Calculated properties

Within vdW-DF2, Zr₂MnIn (space group #123) is found to have a lowest optical phonon at the zone centre (negative if imaginary) of 77.57 cm⁻¹.

Ag₂SnSe₂Te (space group #36) was studied in MACE-MPA-0 (machine-learned potential), where its volume equals 30.5 Å³ per atom.

defect chalcopyrite cadmium aluminum selenide was studied in LDA, where its volume equals 24.5 Å³ per atom. Measurements on it find a volume of 25.20 Å³/atom (diffraction).

TiAs₂O₆F₂ (space group #164) (in the unit cell of TiP₂O₆F₂) was studied in HSE06+D3, where its calculated band gap equals 4.56 eV.

beryllium diphosphide (space group #14) ((010) biaxial strain, ε = +0.5%) was studied in GLLB-SC, where its calculated band gap equals 1.74 eV.

Pd5Ag2Se (space group I4mm) was studied in r²SCAN (remark: without LO-TO splitting), where its highest zone-center phonon equals 232 cm⁻¹.

Within TM, ZrPdAuTl (space group #216) is found to have a volume of 18.7 Å³ per atom.

Within HSE06, Cu2InSn (space group Amm2) is found to have a calculated band gap of 0.00 eV.

Within r2SCAN+rVV10, FeSi-type cobalt monogermanide ((111) biaxial strain, ε = +1.5%) is found to have a calculated band gap of 0.00 eV. In experiments on unstrained CoGe (P213), the band gap is 0 eV (metallic, no gap).

YCo2Ga2 (space group I4/mmm) was studied in HSE06, where its calculated band gap equals 0.00 eV.

Within PBEsol, CdZnSnO4 (space group Pmma) (-2% uniaxial strain along [001]) is found to have a calculated band gap of 0.57 eV.

Ga₂Al₄P₃As₃ (space group #156) was studied in MACE-MPA-0 (machine-learned potential), where its bulk modulus equals 84 GPa.

GaAlN2 (space group P3m1) (P3m1 order with 12% unlike pairs) was studied in LAK (remark: doubtful: it includes the strain energy of another functional's geometry), where its energy relative to the P3m1 order with 25% unlike pairs equals -0.598 meV/atom.

Within MACE-MPA-0 (machine-learned potential), MnIrCoGe (space group #216) is found to have a bulk modulus of 221 GPa.

YAgAl (space group Pnma) was studied in PET-OMat-S (machine-learned potential), where its bulk modulus equals 72 GPa.

L12 lanthanum tristannide was studied in PBEsol, where its volume equals 26.5 Å³ per atom. Experiment gives LaSn3 (Pm-3m) a volume of 27.17 Å³/atom (diffraction).

SrPd₂B₂ (space group #70) was studied in LDA, where its density of states within about 0.2 eV of the Fermi level equals 0.446 states/eV per atom.

TaMoCr₂C₂ (space group #6) was studied in PBEsol, where its density of states within about 0.2 eV of the Fermi level equals 0.745 states/eV per atom, its shear modulus (Hill average) equals 149.2 GPa, its Young's modulus (Hill average) equals 382.3 GPa, its Poisson's ratio (Hill average) equals 0.281, its longitudinal speed of sound in a polycrystal equals 7.017 km/s and its transverse speed of sound in a polycrystal equals 3.873 km/s.

Within HSE06, Sc₆WO₁₂ (space group #148) (uniaxial strain ε = -1% along [11̄00]) is found to have a calculated band gap of 4.73 eV.

α2-trititanium aluminide ((101̄0) biaxial strain, ε = +2.4%) was studied in r²SCAN, where its energy relative to the unstrained cell equals 12.99 meV/atom and its mean in-plane stress, positive in tension equals 5.174 GPa.

Within r2SCAN+D3(BJ), Ge₃TeS₃Se₂ (space group #156) is found to have a density of states within about 0.2 eV of the Fermi level of 0.308 states/eV per atom.

Within HSE06, ordered TaNiGe₀.₅Si₀.₅ (space group #26) is found to have a calculated band gap of 0.00 eV.

Within PBEsol, Zn3Lu4Ga (space group P4/mmm) is found to have a formation energy of -0.40 eV per atom.

Within rev-vdW-DF2, Ga5H9 (space group I4mm) (at 2 GPa) is found to have a median energy of the optical transitions of 4.396 eV.